1. Pd8Cr (110) (#139), 11.6 Å thick film: r2SCAN+rVV10 (remark: not the ground state) total magnetic moment per atom 0.29 μ_B/atom
2. InAuSc (#189), neutral vacancy on the gold sublattice (V_Au) (next to 3 In and 6 Sc), 27-atom supercell, referenced to the pure elements: hybrid DFT (HSE06) (remark: doubtful: it includes the strain energy of another functional's geometry) defect formation enthalpy ΔHf 2.40 eV
3. NiPtCo2 (#139), neutral vacancy on the platinum sublattice (V_Pt), 36-atom supercell, referenced to the pure elements: MACE-MPA-0 (machine-learned potential) defect formation enthalpy ΔHf 2.39 eV
4. Fr2As3 (Fmmm): DFT (r2SCAN) average electron effective mass 0.46 m_0
5. GaIn3ScN5 (#44), substitutional aluminum impurity at the indium site (Al_In) (site 1 of 3), on 1 of 15 sublattice sites: hybrid DFT (HSE06) computed maximum bandgap in the neighbourhood of the Fermi energy 1.486 eV, computed occupied-unoccupied gap 1.486 eV
6. Al2FeMn (110) (#63), 4.1 Å thick film: PBEsol+DMFT largest long-lived d-shell local moment in the paramagnetic state 3.083 Bohr magnetons, largest instantaneous d-electron local moment 3.315 Bohr magnetons
7. Ca2Ir2GaSi (P4mm), neutral H interstitial, 24-atom cell: hybrid DFT (HSE06) near-Fermi-level density of states (DOS, window half-width ≈ 0.4 eV) 0.274 states/eV per atom
8. GaIn6P4As3 (#1), neutral vacancy on the indium sublattice (V_In) (site 1 of 6), 28-atom supercell, referenced to the pure elements: DFT (r2SCAN) defect formation enthalpy ΔHf 3.81 eV
9. Cr4Mo5 (#139), neutral vacancy on the chromium sublattice (V_Cr), supercell size: 27 atoms: DFT (LDA) (remark: doubtful) near-Fermi-level density of states (DOS, window half-width ≈ 0.4 eV) 0.850 states/eV per atom
10. Ni2PdPtFe2 (101) (#123), 7.7 Å thick film: DFT (LDA) work function Φ 4.74 eV
11. AgYTeS (#35): PET-OMat-S (machine-learned potential) transverse elastic wave velocity in the polycrystal 1.715 km s⁻¹, Debye temperature ΘD from the average sound velocity 194.7 K
12. Al3CrLa3Ge2 (#157), neutral chromium-on-aluminum antisite (Cr_Al), 27-atom supercell, referenced to the pure elements: DFT (PBEsol) (remark: doubtful) defect formation enthalpy ΔHf 1.57 eV
13. Pd8SeS (P-4): MS0 near-Fermi-level density of states (DOS, window half-width ≈ 0.4 eV) 0.578 states/eV per atom
14. AuPtCa2N (#123): r2SCAN+SOC near-Fermi-level density of states (DOS, window half-width ≈ 0.4 eV) 0.406 states/eV per atom
15. perovskite potassium vanadium trifluoride (Pm-3m), rubidium replacing potassium, site fraction 1/8: TM (remark: not the ground state) net μ_spin per cell 24 Bohr magnetons, highest spin moment of any atom 2.658 Bohr magnetons
16. CuV5 (010) (#65), 6.0 Å thick film: r2SCAN+rVV10 surface energy γ 3.45 J/m^2
17. PtIr6Fe (#123): DFT (PBEsol) near-Fermi-level density of states (DOS, window half-width ≈ 0.4 eV) 1.166 states/eV per atom, spin polarisation in the vicinity of the Fermi level 14.26 %, highest spin moment of any atom 2.034 Bohr magnetons
18. La2Zr2O5Te2 (I4/mmm): hybrid DFT (HSE06) atomic volume 21.0 Å³ per atom
19. Lu2Si2O7 (C2/m), Cr substituting for Si, 1 in 6: DFT (PBEsol) (remark: doubtful) computed maximum bandgap in the neighbourhood of the Fermi energy 1.848 eV; vs experiment: undoped Lu2Si2O7 (C2/m): optical gap = 7.15 eV (10 K, exciton peak in synchrotron VUV luminescence excitation)
20. ZrScSi (100) (#129), 4.0 Å thick film: WC (remark: doubtful: it includes the strain energy of another functional's geometry) surface energy γ 1.68 J/m^2
21. IrFe3 (100) (#59), 4.0 Å thick film: DFT (r2SCAN) (remark: doubtful) work function Φ 4.70 eV
22. YbNiC2 (Amm2): DFT (PBEsol) (remark: doubtful) near-Fermi-level density of states (DOS, window half-width ≈ 0.2 eV) 2.635 states/eV per atom
23. BaFe2B2O7 (R32): MGGAC (remark: not the ground state) highest spin moment of any atom 4.165 Bohr magnetons
24. Zr6B2CS3 (#2): HSE12s near-Fermi-level density of states (DOS, window half-width ≈ 0.4 eV) 0.267 states/eV per atom
25. Ag2BaGeSe2S2 (#42): PBE0 computed VBM–CBM gap 1.53 eV
26. Mn3Zn2Ga2 (C2/m), (100) surface, 4.5 Å film: DFT (PBEsol) work function Φ 4.39 eV
27. Sn4Ga2In5 (#12), neutral vacancy on the indium sublattice (V_In) (9-fold site), supercell size: 33 atoms: r2SCAN+D3(BJ)-ATM near-Fermi-level density of states (DOS, window half-width ≈ 0.4 eV) 0.443 states/eV per atom
28. Sb4S3Se3 (#26): DFT (LDA) mh* (harmonic average over directions) 0.743 m_0
29. Mo3V4 (#166): hybrid DFT (HSE06) (remark: doubtful: it includes the strain energy of another functional's geometry) ΔEf -0.13 eV per atom
30. TiTa6W5 (Immm), (001) surface, 6.8 Å film: hybrid DFT (HSE06) (remark: doubtful: it includes the strain energy of another functional's geometry) surface energy γ 3.21 J/m^2
31. Rh5Y4Ca (#123): DFT (r2SCAN) ΔEf -0.80 eV per atom
32. SrCF (010) (#12), 10.2 Å thick film: PBEsol+D3(BJ) EA 1.28 eV